DFT results

At the r²SCAN+rVV10 level, cubic scandium oxide (Ia$\bar{3}$, no. 206) shows a calculated band gap of 4.4 eV. Measurements on it find a band gap of 5.7 eV.

According to HSE06, calcium phosphide (R$\bar{3}$c, no. 167) has a calculated band gap of 2.2 eV.

According to r²SCANh, copper selenate (P$\bar{1}$, no. 2) has a calculated band gap of 3.3 eV.

At the HSE06 level, MoSn16Ge15Si31As (P1) shows a calculated band gap of 0.7 eV.

According to HSE06, Ac2GaN3 (Pnma) has a calculated band gap of 1.6 eV.

At the HSE06 level, MgGeSeCl$_2$ (P3m1, no. 156) shows a calculated band gap of 2.9 eV.

At the HSE06 level, La2Sn2O7 (Fd-3m) shows a calculated band gap of 4.5 eV. When it is measured, the band gap is 4.3 eV (pyrochlore).

At the an optimally tuned hybrid with spin-orbit coupling level, BaGe2O5 (Cmce) shows a calculated band gap of 4.9 eV.

At the HSE06 level, As$_2$S$_9$ (C222$_1$, no. 20) shows a calculated band gap of 2.7 eV.

At the HSE06 level, SnGa$_2$BeP$_4$ (I$\bar{4}$, no. 82) shows a calculated band gap of 1.7 eV.

According to HSE06, strontium nitride chloride (R$\bar{3}$m, no. 166) has a calculated band gap of 2.9 eV.

At the HSE06 level, HfAg$_2$Si$_3$O$_9$ (P6$_3$/m, no. 176) shows a calculated band gap of 4.2 eV.

According to HSE06, Ag$_4$FeIr$_3$S$_8$O$_{32}$ (C2/m, no. 12) has a calculated band gap of 1.7 eV.

At the DD-r²SCANH level, CaMg2N2 (P-3m1) shows a calculated band gap of 4.0 eV. Experiment gives CaMg2N2 (P-3m1) a band gap of 3.2 eV (trigonal P-3m1, powder, 300 K, diffuse reflectance).

At the HSE06 level, zircon-type scandium phosphate shows a calculated band gap of 6.7 eV. Measurements on ScPO4 (I41/amd) find a band gap of 7.2 eV.

At the r²SCAN level, IrRhSe$_3$ (Pna2$_1$, no. 33) shows a calculated band gap of 0.0 eV.

According to r²SCAN, Sn$_3$GaPd$_2$ (Pcca, no. 54) has a calculated band gap of 0.0 eV.

According to r²SCAN, Hf$_2$ScMgN$_4$ (I$\bar{4}$m2, no. 119) has a calculated band gap of 0.0 eV.

According to HSE06, SrBaO$_2$ (P4/mmm, no. 123) has a calculated band gap of 3.6 eV.

At the HSE06 level, TiSi6(BH4)4F24 (I222) shows a calculated band gap of 4.6 eV.

According to HSE06, fluorosulfuryl azide (Cc, no. 9) has a calculated band gap of 6.1 eV.

At the HSE06 level, Zn$_4$SeS$_3$ (R3m, no. 160) shows a calculated band gap of 2.6 eV.

According to HSE06 with spin-orbit coupling, Th7Sc3Pt7Au3Pb7Sn3 (R3m) has a calculated band gap of 0.4 eV.

At the DD-RSH-CAM level, Ti$_3$K$_4$S$_{14}$ (C2/c, no. 15) shows a calculated band gap of 2.4 eV.